We ran DFT-r2SCAN on ordered Cd0.25Hg0.25Zn0.5S (Cm, #8) and found that its static k value is 11.
We ran DFT-r2SCAN on ordered In0.2Al0.8Sb (I-4m2, #119) (-0.8% (001) biaxial strain) and found that its static k value is 12.
We ran DFT-PBEsol on Rb2MgSiSe4 (I-42m, #121) and found that its static k value is 8.
We ran DFT-PBEsol on ZnCd2Al2S6 (P1, #1) (lattice parameters set to ZnCd2Al2Se6 values) and found that its static k value is 10.
When K2NaIrH6 (Fm-3m, #225) (+0.8% (110) biaxial strain) is calculated with DFT-r2SCAN, the static k value is 8.
When argutite (GeO2) (shear strain of +1.5% between the [001] and [110] directions) is calculated with DFT-PBEsol, the static k value is 14. Measurements on unstrained GeO2 (P42/mnm) find a static permittivity of 14.5 (single crystal, in the basal plane, infrared reflectance).
We ran DFT-r2SCAN on Na2ZnSiTe4 (I-4) and found that its static k value is 9.
When HgMoO4 (C2/c, #15) (+2.4% [100] uniaxial strain) is calculated with DFT-r2SCAN, the static k value is 13.